Simulation summary

compound  space group  case  experiment  theory  remark  result
Sr2OsO6  P-3  neutral missing oxygen atom, 27-atom cell  -  B1WC  -  computed largest spacing between adjacent energy levels near the Fermi level 0.901 eV; computed energy separation between the highest filled and lowest empty states 0.825 eV; net μ_spin per cell 1.998 μB; largest on-site spin moment 0.565 μB
In2Al4As3Sb3  P1  Sn substituting for As (next to 3 Al and 1 In), 1 in 6  -  HSE06  -  computed largest spacing between adjacent energy levels near the Fermi level 0.598 eV; computed energy separation between the highest filled and lowest empty states 0.000 eV
Cd5SeTe4  I-4m2  -  Cd5SeTe4 (alloy, F-43m): band gap = 1.43 eV (photoluminescence)  HSE06  -  computed largest spacing between adjacent energy levels near the Fermi level 1.408 eV; computed energy separation between the highest filled and lowest empty states 1.408 eV
La3BiO3  C2/m  -  -  PBEsol  -  computed largest spacing between adjacent energy levels near the Fermi level 0.528 eV; computed energy separation between the highest filled and lowest empty states 0.528 eV
CuPtBiS3  P212121  Cl substituting for S (next to 1 Cu and 2 Pt), 1 in 24  -  HSE06  -  computed largest spacing between adjacent energy levels near the Fermi level 1.187 eV; computed energy separation between the highest filled and lowest empty states 0.000 eV
cooperite (PtS)  -  tin-for-platinum substitution, 1 in 16  undoped PtS (P42/mmc): optical gap = 0.8 eV (300 K, direct)  HSE06  -  computed largest spacing between adjacent energy levels near the Fermi level 0.313 eV; computed energy separation between the highest filled and lowest empty states 0.277 eV
MoWO6  P4mm  niobium-for-tungsten substitution, 1 in 4  -  LAK  -  computed largest spacing between adjacent energy levels near the Fermi level 0.922 eV; computed energy separation between the highest filled and lowest empty states 0.000 eV
Bi2Sb2STe5  Cm  neutral antisite sulfur on the antimony sublattice (site 2 of 2), 30-atom cell  -  PBEsol+D3  doubtful: the moment doesn't fit the electron count, so bands are partly filled on this k-mesh  computed largest spacing between adjacent energy levels near the Fermi level 0.375 eV; computed energy separation between the highest filled and lowest empty states 0.000 eV
SrMnTeO6  P312  neutral oxygen self-interstitial, 27-atom cell  -  HSE06  -  computed largest spacing between adjacent energy levels near the Fermi level 2.947 eV; computed energy separation between the highest filled and lowest empty states 2.947 eV; net μ_spin per cell 9 μB; largest on-site spin moment 2.750 μB
Cs2SeF2Cl4  I4/mmm  neutral missing selenium atom, 36-atom cell  -  HSE06  -  computed largest spacing between adjacent energy levels near the Fermi level 2.594 eV; computed energy separation between the highest filled and lowest empty states 0.000 eV; net μ_spin per cell 4 μB; largest on-site spin moment 0.670 μB
thortveitite-type Sc2Ge2O7  C2/m  -  -  DD-RSH-CAM  -  computed largest spacing between adjacent energy levels near the Fermi level 8.155 eV; computed energy separation between the highest filled and lowest empty states 8.155 eV
Bi2S2Se  -  arsenic-for-selenium substitution in a sheet, 1 in 7  -  r²SCAN  -  computed largest spacing between adjacent energy levels near the Fermi level 1.159 eV; computed energy separation between the highest filled and lowest empty states 0.000 eV
IrSnSe  P21/c  -  -  HSE06  -  computed largest spacing between adjacent energy levels near the Fermi level 0.928 eV; computed energy separation between the highest filled and lowest empty states 0.928 eV
In2TiO5  Cmcm  fluorine-for-oxygen substitution (2-fold site), 1 in 30  -  r²SCAN  -  computed largest spacing between adjacent energy levels near the Fermi level 3.014 eV; computed energy separation between the highest filled and lowest empty states 0.000 eV
MgCd3Te4  Amm2  -  -  MGGAC  -  computed largest spacing between adjacent energy levels near the Fermi level 2.405 eV; computed energy separation between the highest filled and lowest empty states 2.405 eV
wurtzite InP  P63mc  -  InP (P63mc): band gap = 1.42 eV (nanostructure, 300 K, photoluminescence)  DD-PBE0  -  computed largest spacing between adjacent energy levels near the Fermi level 1.309 eV; computed energy separation between the highest filled and lowest empty states 1.309 eV